Calculated properties

| compound | symmetry | system | measured | theory | V/N [Å3/atom] |
|---|---|---|---|---|---|
| tetragonal Al2In2NAs3 | #115 | - | - | SevenNet-l3i5 (machine-learned potential) | 22.6 |
| rhombohedral InN | #160 | - | InN (P63mc): volume 15.39 Å³/atom (diffraction) | r2SCAN | 15.7 |
| rhombohedral CoLa2CaSrTe2O12 | #146 | - | - | HSE06 | 12.9 |
| tetragonal HgK2SiTe4 | #125 | ordering with P-42m symmetry, 100% of pairs unlike | - | r2SCAN | 33.9 |
| rhombohedral SrBaSTe | #160 | - | - | r2SCAN+rVV10 | 34.6 |
| tetragonal CdSrK2Sb2 | #115 | - | - | HSE06 | 37.2 |
| 3R graphite (C) | - | -0.75% [11-20] uniaxial strain | unstrained C (R-3m): volume 8.74 Å³/atom (diffraction) | GFN1-xTB (tight binding) | 8.5 |
| hexagonal AlTi2O | #194 | - | - | HSE06 | 12.6 |
| T′-phase CuLa2O4 | - | - | CuLa2O4 (Cmce): volume 13.58 Å³/atom (diffraction) | LDA | 13.9 |
| rhombohedral Bi4Ga4CdSe | #160 | external pressure of 4 GPa | - | r2SCAN | 29.1 |
| cubic Rn | #225 | relaxed from fcc | - | HSE06+D3 | 76.8 |
| hexagonal GaAgSc | #189 | - | - | PET-OMat-S (machine-learned potential) | 18.7 |
| FeIrPt6 | I4/mmm | -1% biaxial strain in the (001) plane | - | PBEsol | 14.4 |
| Pr2CuN3 | Immm | - | - | SevenNet-0 (machine-learned potential) | 14.6 |
| tetragonal MnNb5 | #123 | - | - | PBEsol | 16.2 |
| orthorhombic Na2SeO4 | #63 | +1.5% [010] uniaxial strain | unstrained Na2SeO4 (Fddd): volume 13.94 Å³/atom (diffraction) | PBEsol | 14.1 |